Within EAM (force field), L10 AuCu (under an applied pressure of 6 GPa) (remark: doubtful: it relaxed to a cell whose proportions differ from the given one's by over 8%) is found to have a cell volume per atom of 13.7 A^3/atom. Experiment gives AuCu (P4/mmm) at ambient pressure a volume of 14.39 Å³/atom (diffraction).
ordered Al$_{0.75}$In$_{0.25}$N [I4/mmm, #139] (uniaxial strain ε = -1.2% along [001]) was studied in r²SCAN, where its cell volume per atom equals 9.5 A^3/atom.
TiNbN$_2$ [P4/mmm, #123] (-0.8% biaxial strain parallel to (001)) was studied in WC, where its cell volume per atom equals 10.0 A^3/atom.
TaN [P63/mmc] was studied in r2SCAN+SOC, where its cell volume per atom equals 10.6 A^3/atom. Measurements on it find a volume of 9.89 Å³/atom (diffraction).
Within GGA-PBE, Zr$_2$V$_{12}$Fe$_5$ [R$\bar{3}$m, #166] is found to have a cell volume per atom of 14.1 A^3/atom.
Within GGA-PBEsol, ordered Sn$_{0.5}$Si$_{0.5}$AlO$_3$ [R3, #146] is found to have a cell volume per atom of 9.9 A^3/atom.
Within SevenNet-0 (machine-learned potential), Cd$_3$Al$_2$O$_6$ [R3m, #160] is found to have a cell volume per atom of 13.0 A^3/atom.
Li2MgMn3O8 [R-3m] was studied in GGA-PBE, where its cell volume per atom equals 10.1 A^3/atom.
Sn$_3$S$_2$Se [C2/m, #12] (uniaxial strain ε = +2% along [001]) was studied in rev-vdW-DF2, where its cell volume per atom equals 25.3 A^3/atom.
Pt3Al [Pm-3m] (-1.5% uniaxial strain along [110]) was studied in EAM (force field), where its cell volume per atom equals 15.0 A^3/atom.
Within MACE-MPA-0 (machine-learned potential), lanthanum hexaboride (LaB$_6$) [Pm$\bar{3}$m, #221] (under an applied pressure of 6 GPa) is found to have a cell volume per atom of 10.1 A^3/atom. Measurements on LaB6 (Pm-3m) at ambient pressure find a volume of 10.26 Å³/atom (diffraction).
FePtSb [P$\bar{6}$2m, #189] was studied in GGA-PBE, where its cell volume per atom equals 17.1 A^3/atom.